Calculated properties

Formula  Symmetry  Case  Method  Remark  Result  experiment
LaYTe  I4/mmm, No. 139  -  isotropic Eliashberg theory in PBEsol  -  isotropic Eliashberg T_c 5.6 K  -
Y₂HgO₂  I4/mmm, No. 139  -  DFT (r2SCAN)  -  magnetization M 0.00 Bohr magnetons per atom  -
Na₃Ti₂Si₂O₈(PO₄)  Cc, No. 9  -  DFT (r2SCAN)  -  calculated lowest direct bandgap 3.40 eV  -
Pr6O7Se2  P31m  -  hybrid DFT (HSE06)  4f levels left out  calculated energy gap 3.92 eV  -
V₂O₅  C2/m, No. 12  -  hybrid DFT (HSE06)  -  calculated energy gap 3.54 eV  V2O5 (Pmmn): optical gap = 2.31 eV (powder, diffuse reflectance)
Pd₃PbBi  P6̄m2, No. 187  -  r²SCAN+rVV10  -  flat-surface solar absorptance 35 %; LSPR quality factor −ε′/ε″ (λ = 532 nm) 0.42; R(532 nm) 60 %; visible light transmission (VLT) at 10 nm film thickness 26 %; ΔR between polarizations at 532 nm 9 points; middle principal plasma frequency normalised by the highest 1  -
Ba₂Al₂GeSi  Pmm2, No. 25  -  anisotropic Eliashberg theory in PBEsol  -  superconducting transition temperature from anisotropic Eliashberg theory 6.6 K  -
RbHSe  P2₁/m, No. 11  -  r²SCAN+rVV10  -  formation energy -0.83 eV per atom  -
CaAl₂Te₄  I4̄, No. 82  -  DFT (r2SCAN)  -  optical dielectric constant 6.44  -
CdSb₂S₃I₂  C2/m, No. 12  -  r²SCAN+rVV10  -  magnetization M 0.00 Bohr magnetons per atom  -
RbScS₂  R3̄m, No. 166  temperature: 300, mass of: Rb, mass: 23.0  Boltzmann equation in r²SCAN, with Rb's mass set to 23  -  coherence fraction κ_C/(κ_P + κ_C) at 300 K from r2SCAN BTE calculations with one element's mass modified 2 %; relative weight of four-phonon processes in the scattering of heat-conducting phonons at 300 K after changing the mass of one atomic species (r2SCAN Boltzmann transport) 11 %; Λ_50 at 300 K (phonon BTE, r2SCAN, mass of one element changed) 13.3 nm  -
LaPaO₄  R3̄m, No. 166  -  DFT (r2SCAN)  without LO-TO splitting  highest optical phonon frequency at Γ 604 cm^-1  -